Calculated properties

V3HfP2 (I4mm, No. 107), biaxially strained by -1.5% in the (110) plane by MS-B86bl => volume 13.6 Å^3/atom
Ag2KSbSe4 (I-42m, No. 121), biaxially strained by +1% in the (100) plane, cell otherwise fixed by MACE-MPA-0 (machine-learned potential) (remark: without LO-TO splitting) => highest-frequency Γ mode without LO–TO splitting 209 cm-1
Sr3BPO3 (P63/mmc, No. 194) by DD-r2SCANH => theoretical direct band gap 3.978 eV
Mo2LaGe2C (P4/mmm, No. 123) by HSE12s => mean density of states in a window of roughly ±0.2 eV centred on EF 0.325 states/eV per atom, G_VRH 111.2 GPa, polycrystalline Young's modulus (Hill) 275.5 GPa, C11 394.8 GPa, C12 90.58 GPa, C13 85.01 GPa
ZnMgCs2STe2 (Cm, No. 8) by r²SCAN => density 4.299 g/cc, mean nearest-neighbour (NN) spacing 2.769 angstrom, unit-cell edge length a 14.19 angstrom, cell length b 4.528 angstrom, lattice constant c 9.012 angstrom, conventional unit-cell parameter β 121.0 degrees
ordered ZnGe0.5Si0.5N2 (I-4, No. 82) by GGA-PBEsol (remark: doubtful) => hole eff. mass (directional harmonic avg.) 0.684 m_e
GeNbSi2C3Sn (Cm, No. 8), keeping the GePbSi2C3Sn lattice by r2SCAN+SOC => mean density of states in a window of roughly ±0.2 eV centred on EF 0.466 states/eV per atom
ScY3O (Pm-3m, No. 221) by BEEF-vdW => mean density of states in a window of roughly ±0.2 eV centred on EF 1.283 states/eV per atom, G_VRH 23.92 GPa, polycrystalline Young's modulus (Hill) 64.08 GPa, C11 76.93 GPa, C12 61.43 GPa, C44 48.50 GPa
zinc-blende SrO (F-43m, No. 216) by WC => volume 21.2 Å^3/atom; vs experimental value: SrO (Fm-3m): volume 17.18 Å³/atom (diffraction)
AuCa2O2Cl (R-3m, No. 166), keeping the Ca2AuO2Br lattice by GGA-PBEsol => theoretical direct band gap 2.934 eV
half-Heusler PdYSb (F-43m, No. 216), biaxially strained by -2.4% in the (001) plane by r²SCAN => volume 23.1 Å^3/atom
MoN (P63/mmc, No. 194) by LDA => volume 9.7 Å^3/atom; vs experimental value: MoN (P63mc): volume 10.01 Å³/atom (diffraction)